DFT results

At the DFT (r2SCAN) level, Co$_7$Ti (space group P-6m2) shows a largest atom-resolved magnetic moment of 1.93 μ_B, a volume magnetization μ$_{0M}$ of 1.29 T and a Fermi-level spin polarization magnitude of 66 %.
In experiments on Ti2N (P42/mnm), the formation enthalpy is -397.4 kJ/mol, or -1.373 eV/atom (handbook value quoted as experimental). According to DFT (r2SCAN), dititanium nitride (Ti$_2$N) (space group P-31m) has a formation enthalpy of -1.39 eV per atom.